Calculated properties

orthorhombic CdPuO4 in Cmmm | r²SCAN | elongation of the Wulff shape: 1.25 | flatness of the equilibrium crystal shape: 1.24 | dominant facet family's share of the equilibrium crystal shape (ECS) area: 30 % | area-averaged γ of the equilibrium crystal shape (ECS): 0.689 J/m² | formation energy ΔEf for a 5 nm crystallite: -2.136 eV/atom | equilibrium morphology sphericity: 0.89
tetragonal Hf4TaN4 in I4/m | r²SCAN | net spin moment: 0.00 μB/atom
Ag2In2GeS6 in Cc | the study of doping limits (r²SCAN, against HSE06's band edges) | n-type doping limit below the CBM: 0.18 eV | Fermi-level limit for hole doping, measured upward from the top of the valence band: 0.70 eV | higher of the two doping limits, each measured into the gap from its band edge: 0.70 eV
GaBF4 in I-42m | r²SCAN | ρ: 2.82 g/cm^3 | E_compound − E_competing phases: 31 meV atom⁻¹ | energy of cohesion: 4.67 eV/atom
monoclinic La2Te4O11 in C2/c | r²SCAN | modulus of rigidity: 31 GPa | Young's modulus: 77 GPa
CaCdBi2 in P4/nmm, elements: metals | r²SCAN+rVV10 | lowest E_f (antisite pair): 1.38 eV
La3Pd6Ga2 in Im-3m | r²SCAN | ρ: 8.89 g/cm^3 | E_compound − E_competing phases: 47 meV atom⁻¹ | energy of cohesion: 4.67 eV/atom | electronic DOS g(EF): 0.64 per eV per atom
Sc4As2O in I4/mmm | r²SCAN | volume per atom: 17.7 Å^3/atom
rhombohedral Pd3Tl2Se2 (0001) surface in R-3m, slab: large | r²SCAN | energy of nitrogen adsorption with the regularized-restored SCAN (r²SCAN) functional: 2.37 eV | energy of oxygen adsorption with the regularized-restored SCAN (r²SCAN) functional: 2.00 eV | nitrogen adsorption energy minus oxygen adsorption energy with the r2SCAN meta-GGA functional: 0.38 eV
hexagonal Ba4Nb2O9 in P63/m, F in an interstitial position (F_i) | r²SCAN (remark: with the framework broken) | F binding energy (one added atom): 1.87 eV
orthorhombic Sm2TlTe in Cmcm, neutral vacant Tl site (Va_Tl), Tl-rich | r²SCAN+rVV10 | formation enthalpy: 2.32 eV
monoclinic Si(SeO3)2 in P21/c | r²SCAN+D4 | E_form: -1.50 eV/atom
cubic BaRh4Sb12 in Im-3 | r²SCAN+rVV10 | volume per atom: 24.3 Å^3/atom
monoclinic Ag2Al2SeS3 in C2 | r²SCAN+rVV10 | K0: 69 GPa
hexagonal Ta3NbS6 in P6322 | r²SCAN | net spin moment: 0.00 μB/atom
hexagonal Lu (20-23) surface in P63/mmc | r²SCAN+rVV10 | WF: 3.13 eV [experiment: Lu (P63/mmc): work function 3.3 eV (experimental value quoted from Michaelson's 1977 compilation)]
rhombohedral Zn3BeS4 in R3m | TASK | calculated offset of the lowest direct gap above the band gap from the TASK meta-GGA: 0.00 eV
LN-type ZnTiO3 | r²SCAN | volume per atom: 10.3 Å^3/atom
monoclinic Sc8FeCu2 in C2/m | revTPSS | E_form: -0.12 eV/atom
ThGe2 in Cmmm | r²SCAN+rVV10 | net spin moment: 0.00 μB/atom
cubic PbCu7Sb8F48 in Fm-3m | r²SCAN | E_form: -2.19 eV/atom
orthorhombic NaBaSn in Imm2 | r²SCAN+rVV10 | E_form: -0.55 eV/atom
tetragonal Fe2Zn3 in I4/mmm | r²SCAN | K0: 124 GPa
tetragonal Co5Ir4 in I4/mmm | r²SCAN | modulus of rigidity: 125 GPa | Young's modulus: 324 GPa
tetragonal Cr3GaN in P-4m2, neutral vacant N site (Va_N) | r²SCAN | total magnetic moment difference (cell with one vacancy minus perfect cell): 0.00 μB
chalcopyrite CdGeAs2 (116) surface in I-42d | r²SCAN+rVV10 | surface formation energy: 0.75 J/m²
TiV2Mo in Immm, (100) surface | r²SCAN+rVV10 | WF: 3.69 eV
BaThCl6 in P-6 | HSE | calculated smallest valence-to-conduction band separation at the same k-point: 5.42 eV
monoclinic YAgW2O8 in C2/m | r²SCAN+rVV10 | elongation of the Wulff shape: 1.26 | flatness of the equilibrium crystal shape: 1.01 | dominant facet family's share of the equilibrium crystal shape (ECS) area: 53 % | area-averaged γ of the equilibrium crystal shape (ECS): 0.81 J/m² | formation energy ΔEf for a 5 nm crystallite: -2.421 eV/atom | equilibrium morphology sphericity: 0.862
rhombohedral Li15Nb16O48 in R3 | r²SCAN | E_form: -2.76 eV/atom
BaPd2SnSb in P21/m, (11-1) surface | r²SCAN | surface formation energy: 0.78 J/m²
cubic In4GeSe4 in Pa-3, Ag in an interstitial position (Ag_i) | the study of a defect (r²SCAN, against HSE06's band edges) | ΔHf of the defect at EF = E_VBM + Eg/2 in its most favorable growth limit: 0.44 eV | interstitial E_f at EF = Eg/2 (elemental chemical potential): 0.44 eV